First-principles data

With r2SCAN+rVV10, we obtain for ZnSnAsP (space group Cc) a formation energy per atom of -0.25 eV atom⁻¹.
In experiments on ScP (Fm-3m), the formation enthalpy is -343 kJ/mol (298 K, Knudsen effusion at 1767-2209 K). Calculations on scandium phosphide (space group P63/mmc) with PBEsol yield a formation energy per atom of -1.50 eV atom⁻¹.
With PET-OMat-S (machine-learned potential), we obtain for Mo3TlTe3 (space group P63/m) a formation energy per atom of -0.32 eV atom⁻¹.
Calculations on a sheet of 2H-WTe2 (space group P63/mmc) (1 layer) with optB88-vdW yield a formation energy per atom of 0.12 eV atom⁻¹.
Calculations on a sheet of orthorhombic Sb2Se3 (space group Pnma) (1 layer) with rev-vdW-DF2 yield a formation energy per atom of -0.15 eV atom⁻¹.
Calculations on ScNbS2Se2 (space group P3m1) with rev-vdW-DF2 (remark: doubtful: it includes the strain energy of another functional's geometry) yield a formation energy per atom of -1.11 eV atom⁻¹.
Calculations on HfZrGe2O8 (space group Cm) with PBEsol yield a formation energy per atom of -2.53 eV atom⁻¹.
With PBE+D3(BJ), we obtain for Pt2STe3 (space group P3m1) a formation energy per atom of -0.38 eV atom⁻¹.